Simulation summary

CuPt-ordered InAlP2 (space group R3m) | PBE (remark: without LO-TO splitting) | maximum zone-center phonon frequency (no LO-TO splitting): 409 cm-1
InBCO, sheet | AM05 (remark: without LO-TO splitting) | maximum zone-center phonon frequency (no LO-TO splitting): 842 cm-1
hexagonal intermetallic ThHg2 (space group #194), ε_biax = -3.6% in the (10-10) plane | PBEsol (remark: without LO-TO splitting) | maximum zone-center phonon frequency (no LO-TO splitting): 138 cm-1
InAlSb2 (space group I-42d), +1% biaxial strain in the (001) plane | PBE+D4 (remark: without LO-TO splitting) | maximum zone-center phonon frequency (no LO-TO splitting): 307 cm-1
hexagonal BP (space group #187), ε_biax = +2% in the (0001) plane | GFN1-xTB (tight binding) (remark: without LO-TO splitting) | maximum zone-center phonon frequency (no LO-TO splitting): 832 cm-1 [measured: unstrained BP (zinc blende, F-43m): highest zone-centre phonon 794 cm⁻¹ (300 K, Raman scattering)]
orthorhombic cadmium zinc telluride Cd2ZnTe3 (space group #44), [001] axis strained uniaxially by -0.75% | MACE-MPA-0 (machine-learned potential) (remark: without LO-TO splitting) | maximum zone-center phonon frequency (no LO-TO splitting): 160 cm-1
monoclinic ordered Hf0.5Ti0.5Si0.75Ge0.25 (space group #6) | SevenNet-l3i5 (machine-learned potential) (remark: without LO-TO splitting) | maximum zone-center phonon frequency (no LO-TO splitting): 409 cm-1
2H-WSe2 (space group #194), [0001] axis strained uniaxially by -1.2% | optB88-vdW (remark: without LO-TO splitting) | maximum zone-center phonon frequency (no LO-TO splitting): 296 cm-1 [measured: unstrained WSe2 (P63/mmc): highest zone-centre phonon 310 cm⁻¹ (resonant Raman scattering)]
trigonal Al3P2As (space group #156) | PET-MAD-S 1.6 (machine-learned potential) (remark: without LO-TO splitting) | maximum zone-center phonon frequency (no LO-TO splitting): 440 cm-1
1T-PtS2 (space group P-3m1), on the lattice of PtSe2 | PBE+D3(BJ) (remark: without LO-TO splitting) | maximum zone-center phonon frequency (no LO-TO splitting): 303 cm-1 [measured: PtS2 (P-3m1): highest zone-centre phonon 343 cm⁻¹ (film, Raman)]
KLiSnN2 (space group P-4m2), +1% biaxial strain in the (100) plane | PBEsol+D3(BJ) (remark: without LO-TO splitting) | maximum zone-center phonon frequency (no LO-TO splitting): 574 cm-1
orthorhombic lithium antimonide LiSb2 (space group #63) | PET-OMat-S (machine-learned potential) (remark: without LO-TO splitting) | maximum zone-center phonon frequency (no LO-TO splitting): 290 cm-1
trigonal gallium aluminum phosphide Ga2AlP3 (space group #156), ε_biax = +2% in the (0001) plane | GFN1-xTB (tight binding) (remark: without LO-TO splitting) | maximum zone-center phonon frequency (no LO-TO splitting): 377 cm-1
rhombohedral ZnGeN2 (space group #160) | PBEsol (remark: without LO-TO splitting) | maximum zone-center phonon frequency (no LO-TO splitting): 767 cm-1 [measured: ZnGeN2 (Pna21): highest zone-centre phonon 785.9 cm⁻¹ (single crystal, polarized micro-Raman)]
monoclinic ordered InGa0.5Al0.5O3 (space group #8) | SevenNet-l3i5 (machine-learned potential) (remark: without LO-TO splitting) | maximum zone-center phonon frequency (no LO-TO splitting): 685 cm-1
tetragonal ordered Sc0.75In0.25N (space group #139) | r2SCAN (remark: without LO-TO splitting) | maximum zone-center phonon frequency (no LO-TO splitting): 532 cm-1
TiNbRu2 (space group P4/mmm) | r2SCAN (remark: without LO-TO splitting) | maximum zone-center phonon frequency (no LO-TO splitting): 304 cm-1
trigonal HgSiNAs (space group #156) | PBE (remark: without LO-TO splitting) | maximum zone-center phonon frequency (no LO-TO splitting): 877 cm-1
MgLiSn (space group F-43m) | PET-OMat-S (machine-learned potential) (remark: without LO-TO splitting) | maximum zone-center phonon frequency (no LO-TO splitting): 374 cm-1
α-Ga, ε_biax = -1.5% in the (001) plane | PBEsol (remark: without LO-TO splitting) | maximum zone-center phonon frequency (no LO-TO splitting): 246 cm-1 [measured: unstrained Ga (Cmce): highest zone-centre phonon 246 cm⁻¹ (Raman scattering)]
trigonal ordered In0.5Ga0.5As (space group #156), ε_biax = -0.75% in the (11-20) plane | r2SCAN (remark: without LO-TO splitting) | maximum zone-center phonon frequency (no LO-TO splitting): 252 cm-1
3C-SiC (space group #216), (111) in-plane biaxial strain of +1%, no out-of-plane cell relaxation | GFN1-xTB (tight binding) (remark: without LO-TO splitting) | maximum zone-center phonon frequency (no LO-TO splitting): 674 cm-1 [measured: unstrained SiC (3C (zinc blende), F-43m): highest zone-centre phonon 797.5 cm⁻¹ (292 K, FTIR reflectance)]
tetragonal ordered In0.5Ga0.5Se0.5Te0.5 (space group #123) | PBE (remark: without LO-TO splitting) | maximum zone-center phonon frequency (no LO-TO splitting): 155 cm-1
zinc-blende GaN, external pressure of 3 GPa | PET-OMat-S (machine-learned potential) (remark: without LO-TO splitting) | maximum zone-center phonon frequency (no LO-TO splitting): 526 cm-1 [measured: GaN (F-43m) at ambient pressure: highest zone-centre phonon 552 cm⁻¹]
niobium selenide NbSe2, atomically thin sheet | PBE (remark: without LO-TO splitting) | maximum zone-center phonon frequency (no LO-TO splitting): 285 cm-1
cubic intermetallic AgAl3 (space group #221) | optB88-vdW (remark: without LO-TO splitting) | maximum zone-center phonon frequency (no LO-TO splitting): 252 cm-1
orthorhombic intermetallic CoPdNi2 (space group #25) | EAM (force field) (remark: without LO-TO splitting) | maximum zone-center phonon frequency (no LO-TO splitting): 278 cm-1
orthorhombic intermetallic VW3 (space group #65), ε_biax = +1.6% in the (010) plane | r2SCAN (remark: without LO-TO splitting) | maximum zone-center phonon frequency (no LO-TO splitting): 257 cm-1
L10 NiFe | EAM (force field) (remark: without LO-TO splitting) | maximum zone-center phonon frequency (no LO-TO splitting): 297 cm-1
1T-NiTe2, [0001] axis strained uniaxially by -2% | LDA (remark: without LO-TO splitting) | maximum zone-center phonon frequency (no LO-TO splitting): 227 cm-1
orthorhombic GeSb2STe3 (space group #44) | SevenNet-0 (machine-learned potential) (remark: without LO-TO splitting) | maximum zone-center phonon frequency (no LO-TO splitting): 200 cm-1
trigonal Al3NPAs (space group #156), ε_biax = +2% in the (0001) plane | PBEsol (remark: without LO-TO splitting) | maximum zone-center phonon frequency (no LO-TO splitting): 665 cm-1